HfVSnS6 in Cm, sheet, 2 layers by rVV10 → net spin moment 0.11 μ_B/atom
Ti2MnTe6 in C2/m, sheet, 1 layer by TM → net spin moment 0.33 μ_B/atom
trigonal RhCo in P-3m1, (10-10) slab, slab thickness = 6.8 Å by PBEsol → net spin moment 0.90 μ_B/atom
rhombohedral Co3Pd2Ni3 in R3m by PBEsol → net spin moment 0.96 μ_B/atom
orthorhombic PtFe in Pmma by r²SCAN → net spin moment 1.77 μ_B/atom; vs experimental value: PtFe (P4/mmm): net moment = 1.7 μB/atom
MnNi2Zn in I4/mmm by HLE17 → net spin moment 1.12 μ_B/atom
orthorhombic Cr3Pt5 in Cmmm by LDA → net spin moment 1.02 μ_B/atom
ZrCo2Ni4, film with its surfaces parallel to the (101) planes, with a thickness of about 11 Å, orientation given in the ordered crystal's own axes by PBEsol → net spin moment 0.59 μ_B/atom
VZnGa2, film with its surfaces parallel to the (100) planes, thickness: approx. 9 Å by r²SCAN → net spin moment 0.49 μ_B/atom
trigonal Ca2MnI6 in P-31m, two-dimensional crystal, layer number N = 1 by r²SCAN+rVV10 → net spin moment 0.56 μ_B/atom
trigonal BaRhBiO6 in P312, (11-20) slab, slab thickness = 10.8 Å by HSE06 → net spin moment 0.11 μ_B/atom
orthorhombic Fe5Pt2PdNi2 in Pmmm by HSE12s (remark: doubtful: the cells may be in different spin or electronic states, so their differences needn't come from the stated change) → net spin moment 1.93 μ_B/atom
monoclinic Co10CuNi in Cm by OFR2 → net spin moment 1.43 μ_B/atom
RbTiSe2, film with its surfaces parallel to the (001) planes, with a thickness of about 8 Å, orientation given in the ordered crystal's own axes by PBEsol → net spin moment 0.25 μ_B/atom
Mn2Pd6Ag in C2/m by r²SCAN+rVV10 (remark: not the ground state) → net spin moment 1.09 μ_B/atom
cubic neptunium dihydride in Fm-3m by PBEsol (remark: not the ground state) → net spin moment 1.29 μ_B/atom